Calculated properties

Crystal, Symmetry, experimental value, Theory, Remark, Calculated band gap [eV]
tetragonal AgAlO2 (silver aluminate), I-42d, AgAlO2 (Pna21): band gap 2.8 eV (powder), DFT-HSE06, -, 2.32
MnAlBr5, C2/c, -, DFT-HSE06, -, 4.20
β-aluminum titanate, -, -, GW (G₀W₀@r2SCAN), -, 5.73
triclinic ZnP4O11 (zinc ultraphosphate), P-1, -, DFT-HSE06, -, 6.90
wurtzite MgSe, P63mc, "MgSe (zincblende, F-43m): band gap 4.0 eV", GW (G₀W₀@r2SCAN), -, 4.62
orthorhombic V3MgO7, Pnma, -, DFT-HSE06, -, 3.83
trigonal Mn3LiS4F2, P-3m1, -, DFT-HSE06, -, 0.00
orthorhombic AuCu2Pt5, Pbam, -, DFT-r2SCAN, -, 0.00
MgHgF6, R-3, -, DFT-r2SCAN, -, 1.11
ZrV2Ru3, P4/mmm, -, DFT-r2SCAN, -, 0.00
Eu3MnO6, R-3, -, DFT-HSE06, -, 0.00
monoclinic TiAcO3Cl, C2/m, -, DFT-HSE06, -, 4.91
rhombohedral SnIrHf6, R-3, -, DFT-r2SCAN, -, 0.00
monoclinic DyLa2Tl3Se6, C2/m, -, DFT-HSE06, 4f levels left out, 1.89
KAcSnS4, P21/m, -, DFT-HSE06, -, 3.22
trigonal RhCdTlCl6, P312, -, DFT-HSE06, -, 2.98